Simulation summary

Within DFT-PBEsol, rhombohedral Ni$_{6}$InSn$_{5}$ (R32) is found to have a transverse speed of sound in a polycrystal of 2.355 km/s and an elastic Debye temperature of 306.9 K.
When unstrained CuInO2 (R-3m) is measured, the volume is 13.60 Å³/atom (diffraction). Within MACE-MPA-0 (machine-learned potential), delafossite CuInO2 (R-3m) (-0.75% uniaxial strain along [11-20]) is found to have a volume of 14 Å³/atom.